Calculated properties

Within rVV10, an Y dopant on a vanadium site (5-fold site) in vanadium pentoxide (V2O5) (P-1) (1 of 8 replaced) is found to have a lattice parameter a of 4.206 Å, a unit cell dimension b of 6.654 Å, a c lattice constant of 6.873 Å, a ⟨d⟩ from the doped site to its 5 NNs of 2.239 Å and a relative change in mean atomic volume of 1.395 %.
Er substituting for Nb in Mg3Nb6O11 (P-3m1) (1 in 12) was studied in DFT (PBEsol), where its lattice parameter a equals 6.052 Å, its c lattice constant equals 7.500 Å, its ⟨d⟩ from the doped site to its 5 NNs equals 2.205 Å and its relative change in mean atomic volume equals 1.192 %.
Pt3Sn4 (C2/m) was studied in r2SCAN meta-GGA, where its lattice parameter a equals 12.71 Å, its unit cell dimension b equals 4.217 Å, its c lattice constant equals 5.653 Å, its calculated density equals 12.04 g/cm³, its average nearest-neighbor distance equals 2.692 Å and its interaxial angle β in the conventional cell equals 105.0 degrees.
Within r2SCAN meta-GGA, Nb2Pd (Fmmm) is found to have a lattice parameter a of 3.598 Å, a unit cell dimension b of 4.282 Å, a c lattice constant of 13.06 Å, a calculated density of 9.645 g/cm³, an average nearest-neighbor distance of 2.783 Å and a shortest interatomic distance d_min of 2.783 Å.
Si substituting for Mg in zinc-blende MgSe (F-43m) (6.25% Si) was studied in HSE06 hybrid DFT, where its lattice parameter a equals 5.971 Å, its ⟨d⟩ from the doped site to its 4 NNs equals 2.667 Å and its relative change in mean atomic volume equals 0.900 %.
Within DFT (PBEsol), Y3Ni (Pnma) is found to have a lattice parameter a of 6.773 Å, a unit cell dimension b of 9.468 Å, a c lattice constant of 6.268 Å, a calculated density of 5.378 g/cm³, an average nearest-neighbor distance of 2.711 Å and a shortest interatomic distance d_min of 2.700 Å. In the lab, it shows a = 6.908, b = 9.642, c = 6.355 Å (cementite Fe3C-type orthorhombic, Pnma setting, powder XRD, on the paper's own axes).
Within r2SCAN meta-GGA, a Pd dopant on an Au site in AuRhNb6 (Pm-3) (1 of 4 replaced) is found to have a lattice parameter a of 5.177 Å, a ⟨d⟩ from the doped site to its 12 NNs of 2.889 Å and a relative change in mean atomic volume of -0.314 %.
Within r2SCAN meta-GGA, Nb substituting for Fe in FeGa3 (P42/mnm) (1 in 8) (remark: doubtful) is found to have a lattice parameter a of 6.243 Å, a c lattice constant of 6.708 Å, a ⟨d⟩ from the doped site to its 9 NNs of 2.566 Å and a relative change in mean atomic volume of 5.196 %.
Within r2SCAN meta-GGA, B3N2As (I-4m2) is found to have a lattice parameter a of 2.846 Å, a c lattice constant of 12.15 Å, a calculated density of 4.571 g/cm³, an average nearest-neighbor distance of 1.707 Å and a shortest interatomic distance d_min of 1.657 Å.
Within HSE06 hybrid DFT, ordered Ta0.5Nb1.5O5 (P1) is found to have a lattice parameter a of 3.820 Å, a unit cell dimension b of 6.709 Å and a c lattice constant of 7.898 Å.
An In dopant on a Ga site in GaRbH2 (Pnma) (1 of 16 replaced) was studied in r2SCAN meta-GGA, where its lattice parameter a equals 7.499 Å, its unit cell dimension b equals 4.517 Å, its c lattice constant equals 9.482 Å, its ⟨d⟩ from the doped site to its 2 NNs equals 1.852 Å and its relative change in mean atomic volume equals 1.139 %.
Within r2SCAN+D3(BJ), VMo3S5Se3 (P3m1) is found to have a lattice parameter a of 3.220 Å and a c lattice constant of 25.02 Å.
Within r2SCAN meta-GGA, a Co dopant on a Si site (site 2 of 7) in ordered Ge3.5Si3.5C (P1) (1 of 14 replaced) is found to have a lattice parameter a of 3.653 Å, a unit cell dimension b of 6.529 Å, a c lattice constant of 12.26 Å, an average distance from the dopant site to its nearest neighbor of 1.967 Å and a relative change in mean atomic volume of -1.954 %.
Within r2SCAN meta-GGA, BeGeSb2 (I-42d) is found to have a lattice parameter a of 5.868 Å and a c lattice constant of 11.79 Å.
Within r2SCAN meta-GGA, a P dopant on a Se site (site 3 of 3) in ordered Cd0.4Hg0.6Se0.6Te0.4 (Cm) (1 of 9 replaced) is found to have a lattice parameter a of 7.728 Å, a unit cell dimension b of 4.466 Å, a c lattice constant of 18.35 Å, a ⟨d⟩ from the doped site to its 4 NNs of 2.482 Å and a relative change in mean atomic volume of -1.197 %.
As substituting for Se (site 3 of 4) in Hf3TiSe8 (P-3m1) (1 in 24) was studied in r2SCAN+D3(BJ), where its lattice parameter a equals 3.712 Å, its c lattice constant equals 24.30 Å, its ⟨d⟩ from the doped site to its 3 NNs equals 2.547 Å and its relative change in mean atomic volume equals -1.076 %.
Pd3AuP8 (R-3) was studied in r2SCAN meta-GGA, where its lattice parameter a equals 8.190 Å and its c lattice constant equals 10.06 Å.
Within r2SCAN meta-GGA, Ca substituting for Mg (next to 4 Ir, 4 Li and 6 Mg) in Li2MgIr (P-43m) (1 in 8) is found to have a lattice parameter a of 6.202 Å, a ⟨d⟩ from the doped site to its 14 NNs of 3.002 Å and a relative change in mean atomic volume of 2.392 %.
Within HSE06 hybrid DFT, Ag3ScAs2O7N (Cm) (dopants on mutually distant sites) is found to have a lattice parameter a of 16.40 Å, a unit cell dimension b of 5.781 Å, a c lattice constant of 9.132 Å and a d_min(N–N) of 4.116 Å.
A Sn dopant on a Pb site (site 3 of 4) in ordered PbS0.75Se0.125Te0.125 (P2/m) (1 of 16 replaced) was studied in r2SCAN meta-GGA, where its lattice parameter a equals 7.432 Å, its unit cell dimension b equals 4.286 Å, its c lattice constant equals 14.22 Å, its ⟨d⟩ from the doped site to its 6 NNs equals 2.960 Å and its relative change in mean atomic volume equals -0.114 %.
Bi2Mg2Sr (P-1) was studied in r2SCAN meta-GGA, where its lattice parameter a equals 4.688 Å, its unit cell dimension b equals 4.689 Å and its c lattice constant equals 7.608 Å.
Sn substituting for Ga (next to 3 As and 1 P) in Ga3Al3P2As4 (Pmm2) (1 in 6) was studied in r2SCAN meta-GGA, where its lattice parameter a equals 3.980 Å, its unit cell dimension b equals 12.05 Å, its c lattice constant equals 5.632 Å, its ⟨d⟩ from the doped site to its 4 NNs equals 2.624 Å and its relative change in mean atomic volume equals 2.440 %.
Within r2SCAN meta-GGA, an I dopant on a Cl site in SnCdCs2Cl6 (Fm-3m) (1 of 18 replaced) is found to have a lattice parameter a of 10.91 Å, a ⟨d⟩ from the doped site to its 2 NNs of 3.004 Å and a relative change in mean atomic volume of 2.478 %.
A (001) film of LuVO4 (about 8 Å thick (on the ordered crystal's own axes)) was studied in DFT (PBEsol), where its lattice parameter a equals 4.851 Å, its unit cell dimension b equals 5.273 Å, its average nearest-neighbor distance equals 1.814 Å and its vertical distance between the top and bottom atoms equals 7.060 Å.
Within r2SCAN meta-GGA, Ag4GeSb3Te8 (R-3m) is found to have a lattice parameter a of 8.575 Å and a c lattice constant of 20.79 Å.
Within r2SCAN meta-GGA, Ag substituting for Mg in MgNiIn5 (P4/mmm) (1 in 4) is found to have a lattice parameter a of 4.470 Å, a c lattice constant of 7.681 Å, a ⟨d⟩ from the doped site to its 12 NNs of 3.179 Å and a relative change in mean atomic volume of -0.468 %.
Within HSE06 hybrid DFT, BiCa4Te2Br (I4/mmm) is found to have a lattice parameter a of 6.344 Å and a c lattice constant of 12.90 Å.
A Zn dopant on a Co site in GaCo2Fe (Fm-3m) (doped with 25% zinc) was studied in DFT (PBEsol), where its lattice parameter a equals 5.713 Å, its ⟨d⟩ from the doped site to its 8 NNs equals 2.506 Å and its relative change in mean atomic volume equals 4.094 %.
Within r2SCAN meta-GGA, LiC2HO2 (P-1) is found to have a lattice parameter a of 3.314 Å, a unit cell dimension b of 4.922 Å, a c lattice constant of 7.450 Å, a calculated density of 1.829 g/cm³, an average nearest-neighbor distance of 1.318 Å and a shortest interatomic distance d_min of 1.085 Å. When it is measured, a = 3.339, b = 4.93, c = 7.474 Å (120 K, X-ray diffraction, on the paper's own axes).
GaMoO4 (I41md) was studied in r2SCAN meta-GGA, where its lattice parameter a equals 6.412 Å, its c lattice constant equals 6.224 Å, its calculated density equals 5.962 g/cm³, its average nearest-neighbor distance equals 1.906 Å and its mean separation ⟨d⟩ between gallium and its 6 closest neighbors equals 1.975 Å.
Within DFT (PBEsol), a C dopant on a N site in PtFe3N (Pm-3m) (doped with 25% carbon) is found to have a lattice parameter a of 3.799 Å, a ⟨d⟩ from the doped site to its 6 NNs of 1.897 Å and a relative change in mean atomic volume of 0.121 %.
Within HSE06+D3, AlBr3 (C2/m) is found to have a lattice parameter a of 6.351 Å, a unit cell dimension b of 11.00 Å, a c lattice constant of 6.757 Å, a calculated density of 3.938 g/cm³, an average nearest-neighbor distance of 2.495 Å and a mean separation ⟨d⟩ between aluminum and its 6 closest neighbors of 2.495 Å. Experiment gives AlBr3 (monoclinic, P21/c) a density of 3.2 g/cm³ (298 K).